DFT results

| Crystal | Space group | System | Theory | Cell volume per atom [A^3/atom] | experimental value |
|---|---|---|---|---|---|
| ZrTi2Si2Ge | Cmmm, No. 65 | uniaxially strained by -0.75% along [100] | rSCAN | 16.2 | - |
| BaSnS2 | P2_1/c, No. 14 | uniaxially strained by +2% along [010] | r2SCAN | 30.1 | unstrained BaSnS2 (P21/c): volume 28.57 Å³/atom (diffraction) |
| KInOSe | Pmm2, No. 25 | uniaxially strained by -2.4% along [100] | MACE-MPA-0 (machine-learned potential) | 25.9 | - |
| rutile NbO2 | - | - | SevenNet-0 (machine-learned potential) | 12.2 | NbO2 (I41/a): volume 11.69 Å³/atom (diffraction) |
| BaZrPb2Se7 | Imma, No. 74 | at a pressure of 1.5 GPa | SevenNet-l3i5 (machine-learned potential) | 30.7 | - |
| BiGaO3 | R3c, No. 161 | - | MACE-MPA-0 (machine-learned potential) | 12.6 | - |
| GeSn2N4 | P2_1/m, No. 11 | - | PBE | 15.6 | - |
| MgLaLuO4 | I4mm | at 9 GPa | MACE-MPA-0 (machine-learned potential) | 12.0 | - |